## YRh5 (P6/mmm), (0001) surface
r²SCAN results
surface energy per unit area: 2.11 J m-2

## zinc-blende ZnS
an optimally tuned hybrid (PBE-based, with a spin-orbit correction) results
calculated direct–fundamental bandgap difference (optimally tuned hybrid functional): 0.00 eV

## Ho$_{4}$In$_{3}$ (I4/mmm)
r²SCAN+rVV10 results
density: 9.06 g cm⁻³
decomposition energy ΔE$_{d}$ (compound minus competing phases): 51 meV per atom
Fermi-level density of states: 0.55 per eV per atom

## TiNb$_{2}$C$_{2}$ (C2/c)
r²SCAN results
modulus of rigidity: 100 GPa
tensile modulus: 259 GPa

## Sc5Ru (C2/m)
r²SCAN results
volume per atom: 22.2 Å³ per atom

## RbAlMo$_{2}$O$_{8}$ (P$\bar{3}$m1)
r²SCAN+rVV10, without spin-orbit coupling, over all directions results
effective mass of electrons: 5.82 m_0

## YNiZn (Pnma), (210) facet
r²SCAN results
remark: on (210), next to Ni and Y
r2SCAN dissociative adsorption energy of CH$_{4}$ (adjacent fragments): -0.66 eV

## double perovskite strontium copper tellurate, (100) surface
r²SCAN+U+rVV10 results
surface energy per unit area: 1.48 J m-2

## MnPt$_{5}$Si (P4/mmm)
r²SCAN results
volume per atom: 15.2 Å³ per atom

## Zr$_{3}$AlC$_{2}$ MAX phase
r²SCAN results
elongation of the crystal's equilibrium form: 1.07
particle flatness (Wulff model): 1
Wulff area fraction of the main facet family: 49.1 %
weighted surface energy of the Wulff shape: 2.02 J m-2
5 nm particle formation energy: -0.593 eV/atom
particle sphericity from the Wulff construction: 0.93

## Ag2MgGeO4 (I-4), interstitial Cu
a hydrogen-like model (on r²SCAN's band mass) results
remark: a hydrogen-like estimate
donor ionisation energy E$_{C}$ − E$_{D}$ calculated with HSE06: 0.05 eV

## Sn4Te3Se (P2/c)
r²SCAN+rVV10 results
net magnetic moment μ: 0.00 μB/atom

## LiGdP4O12 (C2/c)
r²SCAN results
volume per atom: 12.5 Å³ per atom

## CuHg$_{2}$BSe$_{4}$ (I$\bar{4}$), Al interstitial
the study of a defect (r²SCAN, against HSE06's band edges) results
E$_{f}$(defect) at E$_{F}$ = (E$_{V}$ + E$_{C}$)/2 for the most favorable chemical potentials: 2.09 eV
midgap interstitial formation energy E$_{form}$ relative to the elemental phase: -0.18 eV

## MoBe$_{12}$ (I4/mmm), (111) facet
r²SCAN results
surface energy per unit area: 2.52 J m-2

## V6IrGa (Pm-3), (100) surface
r²SCAN results
surface energy per unit area: 2.67 J m-2

## GdScS$_{3}$ (Pnma)
HSE results
calculated lowest direct bandgap: 2.90 eV
bandgap calculated with spin–orbit coupling (SOC): 2.77 eV
observed: band gap 2.1 eV (optical band gap)

## CaNiGe (P21/c)
revTPSS results
ΔH$_{f}$: -0.54 eV/atom

## CsPrCdTe$_{3}$ (Cmcm)
HSE06+D3 results
volume per atom: 36.5 Å³ per atom
observed: volume 38.59 Å³/atom (293 K, diffraction)

## Bi$_{3}$SbTe$_{6}$ (P2$_{1}$/m), (20$\bar{5}$) facet
r²SCAN results
remark: may be polar
surface energy per unit area: 0.12 J m-2

## Ti$_{4}$SiC$_{3}$ (P6$_{3}$/mmc), no spin
r²SCAN results
ΔH$_{f}$: -0.94 eV/atom

## Pd6AuZn (Fm-3m)
r²SCAN results
weighted surface energy of the Wulff shape: 1.46 J m-2
particle flatness (Wulff model): 1
elongation of the crystal's equilibrium form: 1
particle sphericity from the Wulff construction: 0.93
5 nm particle formation energy: -0.019 eV/atom

## Sc$_{2}$Se$_{5}$O$_{13}$ (P$\bar{1}$)
r²SCAN results
modulus of rigidity: 24 GPa
tensile modulus: 57 GPa

## MgCd$_{7}$Zn$_{8}$Se$_{8}$S$_{8}$ (P1)
r²SCAN results
calculated electronic band gap: 1.25 eV